Calculated properties

With LDA, we obtain for B2 IrAl (under an applied pressure of 8 GPa) an atomic volume of 12.7 Å^3/atom.

Calculations on ZnGaAlSe4 (space group I-4, no. 82) (under an applied pressure of 1 GPa) with PBEsol yield an atomic volume of 23.0 Å^3/atom.

Calculations on trigonal Se (space group P3221) (+1.5% uniaxial strain along [11-20]) with PBE+D3(BJ) yield an atomic volume of 24.6 Å^3/atom. Measurements on unstrained Se (P3121) find a volume of 27.26 Å³/atom (diffraction).

Calculations on In2GaSb2P (space group Cm, no. 8) with PBE yield a ⟨d⟩ from the P site to its 4 NNs of 2.564 angstrom.

With PET-OMat-S (machine-learned potential), we obtain for GeSb2SeTe3 (space group Imm2) an atomic volume of 32.6 Å^3/atom.

Calculations on BaAl2TiO6 (space group P4/mmm, no. 123) with MACE-MPA-0 (machine-learned potential) yield an atomic volume of 10.7 Å^3/atom.

With r2SCAN+rVV10, we obtain for L12 ScPt3 a density of states within about 0.2 eV of the Fermi energy of 0.655 states/eV per atom, a mean carrier speed at the Fermi energy of 4.081 10⁵ m/s, a modulus of rigidity (Hill average) of 105.3 GPa, a Hill-averaged Young's modulus of 273.6 GPa, an elastic constant C11 of 331.4 GPa and an elastic constant C12 of 175.4 GPa.

With r2SCAN+D3(BJ), we obtain for GaBNAs (space group P-6m2, no. 187) (using the GaBNP cell parameters) an average nearest-neighbor distance of 1.839 angstrom and a ⟨d⟩ from the As site to its 3 NNs of 1.839 angstrom.